Crystal; Symmetry; lab value; Functional; Cell volume per atom [Å³/atom]
Ga9Pd3Yb2; C2/c; volume 17.00 Å³/atom (298 K, diffraction); DFT-r2SCAN; 16.9